Simulation summary

rhombohedral GaIn3Mg2O8 (R-3m, rhombohedral), -3.6% biaxial strain in the (11-20) plane by r²SCAN -> ε_s 9.1
rhombohedral ordered Cd0.8Mg0.2Se (R-3m, rhombohedral) by SevenNet-l3i5 (machine-learned potential) -> Hill shear modulus 27.57 GPa, Young's modulus (Voigt–Reuss–Hill average) 72.34 GPa, second-order elastic constant C11 101.7 GPa, second-order elastic constant C12 45.18 GPa, second-order elastic constant C13 45.76 GPa, second-order elastic constant C33 100.4 GPa
Ca2MoO5 (C2) by GGA-PBEsol -> mean atomic volume 14.8 Å³ per atom
BiPTe2I2 (Pm) by DFT-LDA -> computed lowest direct band-gap energy E_dir 0.772 eV
monoclinic SnAu (P2_1/m, monoclinic) by HSE -> formation energy from the elements -0.09 eV per atom [expt.: SnAu (P63/mmc): formation enthalpy = -30.8 kJ/mol (solution calorimetry)]
orthorhombic NiCu3 (Pmm2, orthorhombic), on the lattice of Cu3Al by HSE -> density of states within about 0.2 eV of the Fermi energy 0.300 states/eV per atom, average v_F 6.898 10⁵ m/s
trigonal ordered ZnSe0.625Te0.375 (P3m1, trigonal) by GGA-PBEsol -> m_h* (harmonic average over directions) 0.267 m_e, Hill shear modulus 25.88 GPa, Young's modulus (Voigt–Reuss–Hill average) 67.55 GPa, second-order elastic constant C11 94.18 GPa, second-order elastic constant C12 42.87 GPa
La2CuZnSi2 (Amm2) by DFT-LDA -> density of states within about 0.4 eV of the Fermi energy 0.692 states/eV per atom